{"formula": "Co5Mo", "sg": "#65", "case": "(100) biaxial strain, ε = -3%", "xc": "MACE-MPA-0 (machine-learned potential)", "V/N [Å³ per atom]": 11.0}
{"formula": "SrCa4Bi2O2", "sg": "Pmm2", "xc": "AM05", "V/N [Å³ per atom]": 24.7}
{"formula": "SnLa2Br2", "sg": "#166", "case": "(0001) biaxial strain, ε = +1%", "xc": "rVV10", "V/N [Å³ per atom]": 36.3}
{"formula": "PdAg2Ba", "sg": "#63", "case": "(100) biaxial strain, ε = +0.8%", "xc": "r2SCAN", "V/N [Å³ per atom]": 25.2}
{"formula": "TiCaN2O8", "sg": "#12", "xc": "HSE06", "V/N [Å³ per atom]": 10.8}
{"formula": "Cd3SbI3", "sg": "Pm", "xc": "BLYP", "V/N [Å³ per atom]": 46.9}
{"formula": "Fe2CaC2", "sg": "#139", "case": "under 2 GPa", "xc": "r2SCAN", "V/N [Å³ per atom]": 11.6}
{"formula": "α-dimagnesium tricarbide", "xc": "revTPSS", "V/N [Å³ per atom]": 12.6}
{"formula": "brannerite-type ZnV2O6", "sg": "C2/m", "case": "+2% uniaxial strain along [001]", "xc": "SevenNet-0+D3(BJ) (machine-learned potential)", "V/N [Å³ per atom]": 11.6, "measured": "unstrained ZnV2O6 (C2): volume = 11.07 Å³/atom (diffraction)"}
{"formula": "C4H10", "sg": "P21/c", "case": "at 2 GPa", "xc": "r2SCAN+D3(BJ)", "V/N [Å³ per atom]": 6.5}
{"formula": "InNaSc2Se4", "sg": "#10", "xc": "r2SCAN", "V/N [Å³ per atom]": 24.4}
{"formula": "TaNi", "sg": "Pm-3m", "xc": "MACE-MPA-0 (machine-learned potential)", "V/N [Å³ per atom]": 14.4}
{"formula": "InFe2Y2", "sg": "#65", "case": "(010) biaxial strain, ε = +1.6%", "xc": "r2SCAN+rVV10", "V/N [Å³ per atom]": 20.8}
{"formula": "NbZr4CN4", "sg": "#160", "case": "(0001) biaxial strain, ε = +3.6%", "xc": "PBEsol", "V/N [Å³ per atom]": 12.2}
{"formula": "In3Cs3P2", "sg": "#166", "xc": "r2SCAN", "V/N [Å³ per atom]": 33.7}
{"formula": "CdZnRu2Sc8", "sg": "#139", "xc": "PBEsol", "V/N [Å³ per atom]": 20.1}
{"formula": "Al7InAs8", "sg": "P-3m1", "xc": "r2SCAN", "V/N [Å³ per atom]": 18.8}
{"formula": "PdN2F14", "sg": "#87", "case": "(001) biaxial strain, ε = +4.5%", "xc": "r2SCAN+D3(BJ)", "V/N [Å³ per atom]": 12.7}
{"formula": "Pb4MnNi3La2", "sg": "#115", "xc": "PBEsol", "remark": "not the ground state", "V/N [Å³ per atom]": 21.7}
{"formula": "Bi2AsSeCl", "sg": "#119", "case": "under 0.5 GPa", "xc": "LDA", "V/N [Å³ per atom]": 26.4}
{"formula": "Pt2Co3Fe3", "sg": "#25", "xc": "MACE-MPA-0 (machine-learned potential)", "V/N [Å³ per atom]": 12.7}
{"formula": "NiCr3Ta2", "sg": "#166", "xc": "PBEsol", "V/N [Å³ per atom]": 13.1}
{"formula": "HgPbTe2", "sg": "#12", "xc": "PBEsol", "V/N [Å³ per atom]": 30.1}
{"formula": "Al8Sb7As", "sg": "#42", "xc": "PBEsol", "V/N [Å³ per atom]": 28.5}
{"formula": "D022 Pd3Nb", "case": "under 8 GPa", "xc": "r2SCAN", "V/N [Å³ per atom]": 14.8, "measured": "Pd3Nb (I4/mmm) at ambient pressure: volume = 15.01 Å³/atom (diffraction)"}
{"formula": "InAg4Au", "sg": "#65", "xc": "PBEsol", "V/N [Å³ per atom]": 17.4}
{"formula": "In3NAs2", "sg": "#156", "case": "under 1 GPa", "xc": "MACE-MPA-0 (machine-learned potential)", "V/N [Å³ per atom]": 24.2}
{"formula": "Al3Co4Si", "sg": "#123", "case": "under 5 GPa", "xc": "LDA", "remark": "doubtful", "V/N [Å³ per atom]": 10.5}
{"formula": "Bi3Se4", "sg": "#166", "case": "under 1.5 GPa", "xc": "rev-vdW-DF2", "V/N [Å³ per atom]": 28.1, "measured": "Bi3Se4 (R-3m) at ambient pressure: volume = 29.67 Å³/atom (diffraction)"}
{"formula": "HgPb2STeSe", "sg": "#8", "xc": "optPBE-vdW", "V/N [Å³ per atom]": 30.1}
{"formula": "Sn8PdAgNi4", "sg": "#12", "xc": "MACE-MPA-0 (machine-learned potential)", "V/N [Å³ per atom]": 20.2}
{"formula": "Ni2PtCo3", "sg": "#10", "case": "[010] axis strained uniaxially by +0.75%", "xc": "EAM (force field)", "V/N [Å³ per atom]": 11.5}